DFT results

| formula | symmetry | system | functional | remark | mean atomic volume [Å^3/atom] | experiment |
|---|---|---|---|---|---|---|
| AuLa2Pt | R-3m | - | WC | - | 27.6 | - |
| ZnSc2InN | P4/mmm | - | rev-vdW-DF2 | - | 16.7 | - |
| La2GaAl2Ge | P-6m2 | - | PBEsol | - | 23.3 | - |
| LuS3Sc2 | P-3m1 | - | LDA | - | 17.2 | - |
| MgO3V | Cmcm | - | HISS | - | 13.7 | MgO3V (Cmmm): volume 13.88 Å³/atom (diffraction) |
| Sn5Zn | Cmmm | - | LDA | doubtful: it relaxed to a cell whose proportions differ from the given one's by over 8% | 24.3 | - |
| InRh2Sc | Fm-3m | - | HSE06 | - | 16.2 | - |
| vacancy-ordered double perovskite cesium hexabromostannate | - | - | PBEsol | - | 35.1 | - |
| cubic perovskite strontium metasilicate | - | - | TM | - | 9.9 | SrSiO3 (C2/c): volume 14.87 Å³/atom (293 K, diffraction) |
| Al2GaInP4 | Cm | - | MACE-MPA-0 (machine-learned potential) | - | 22.2 | - |
| Au4ScY3 | P4/mmm | - | HSE06 | - | 22.3 | - |
| calcium oxide | - | uniaxially strained by -1.6% along [110] | r2SCAN | - | 13.7 | unstrained CaO (Fm-3m): volume 13.97 Å³/atom (293 K, diffraction) |